DFT results

Ba4Zr3PbO12 (space group Im-3m) (-1.6% uniaxial strain along [111]) was studied in r2SCAN meta-GGA, where its total energy per atom referenced to zero strain equals 2.632 meV per atom and its longitudinal stress in uniaxial tension (+) or compression (−) equals -3.514 GPa.
CdPt5As (space group P4/mmm) (on the lattice of CdPt5P) was studied in HSE06 hybrid DFT (remark: without LO-TO splitting), where its top zone-centre optical mode equals 257 1/cm.
Within SevenNet-l3i5 (machine-learned potential), AgCaAlTe3 (space group P1) (remark: doubtful) is found to have an E_f of -0.73 eV atom⁻¹.
WPd4 (space group I4/mmm) was studied in GGA-PBEsol, where its lowest q = 0 optical phonon frequency ν_opt (minus sign if imaginary) equals 81.43 1/cm.
CaBiO2Cl (space group P21/m) was studied in r2SCAN meta-GGA, where its E_f equals -2.24 eV atom⁻¹.
Within HSE06 hybrid DFT, Sn2Ge3S2Te3 (space group Cm) (+1% uniaxial strain along [100]) is found to have an atomic volume of 27.1 Å³ per atom.
Pt3Au2 (space group P-3m1) was studied in mBEEF, where its density of electronic states g(E) within roughly 0.2 eV on either side of the Fermi level equals 0.861 states/eV per atom.
Ge2S3 (space group R-3m) was studied in SCAN+rVV10, where its density of electronic states g(E) within roughly 0.2 eV on either side of the Fermi level equals 0.305 states/eV per atom.
Within PET-OMat-S (machine-learned potential), W3Mo3Ru2 (space group P-4m2) is found to have a lowest q = 0 optical phonon frequency ν_opt (minus sign if imaginary) of 80.80 1/cm.
In experiments on unstrained SrMnGe (P4/nmm), the volume is 24.26 Å³/atom (diffraction). Within GGA-PBEsol, SrMnGe (space group P4/nmm) (-2% uniaxial strain along [001]) is found to have an atomic volume of 23.4 Å³ per atom.
Within optB88-vdW, Pb3GeSi6 (space group R3m) is found to have an atomic volume of 27.0 Å³ per atom.
Ga2PAs (space group P3m1) was studied in WC, where its atomic volume equals 21.8 Å³ per atom.
LaPtSbO6 (space group P312) (+0.8% biaxial strain in the (0001) plane) was studied in r2SCAN meta-GGA, where its ε(0) equals 13.4.
GaInSb2Te6 (space group Imm2) was studied in GGA-PBEsol, where its lowest q = 0 optical phonon frequency ν_opt (minus sign if imaginary) equals 28.65 1/cm.
BaY3Al8 (space group P3m1) was studied in HSE06 hybrid DFT, where its density of electronic states g(E) within roughly 0.4 eV on either side of the Fermi level equals 0.452 states/eV per atom.
Within r2SCAN meta-GGA, Mg4LaCd (space group P4/mmm) is found to have a density of electronic states g(E) within roughly 0.2 eV on either side of the Fermi level of 0.451 states/eV per atom.
Pt2SSeTe2 (space group R3m) was studied in r2SCAN+rVV10 (remark: doubtful: it includes the strain energy of another functional's geometry), where its E_f equals -0.03 eV atom⁻¹.
BaSr2Zn3O6 (space group C2) was studied in r2SCAN meta-GGA, where its ε(0) equals 12.4.
Within r2SCAN meta-GGA, Cs3BO3 (space group P63/m) is found to have an average high-frequency dielectric constant of 2.403 and a static refractive index n(0) averaged over directions of 1.550.
V2Ru3Ir3 (space group P-6m2) was studied in PET-MAD-S 1.6 (machine-learned potential), where its E_f equals -0.40 eV atom⁻¹.
ScInSb2Te6 (space group Imm2) was studied in SG4, where its E_f equals -0.29 eV atom⁻¹.
Within r2SCAN meta-GGA, Ba2CuZnGa2 (space group P-6m2) is found to have a density of electronic states g(E) within roughly 0.2 eV on either side of the Fermi level of 0.930 states/eV per atom, an orientationally averaged unscreened plasma frequency of 4.092 eV, a basal-plane Drude plasma energy ħω_p of 4.867 eV, a direction-averaged resistivity scaling figure of merit (ρ_0λ) of 15.50 10⁻¹⁶ Ω m² and a ρ_0λ within the basal plane of 11.66 10⁻¹⁶ Ω m².
Experimentally, unstrained MoPt2 (Immm) has a volume of 15.06 Å³/atom (diffraction). Within HSE06 hybrid DFT, MoPt2 (space group Immm) (-2% uniaxial strain along [010]) is found to have an atomic volume of 14.8 Å³ per atom.
Measurements on Ag2O (Pn-3m) find a volume of 17.98 Å³/atom (diffraction). Ag2O (space group Fm-3m) was studied in r2SCAN+rVV10, where its atomic volume equals 15.2 Å³ per atom.